Experimentally, unstrained MnN2O6 (Pa-3) has a volume of 11.85 Å³/atom (diffraction). According to PET-OMat-S (machine-learned potential), MnN2O6 (Pa-3) (-2% uniaxial strain along [111]) has a V/N of 13.2 Å³/atom.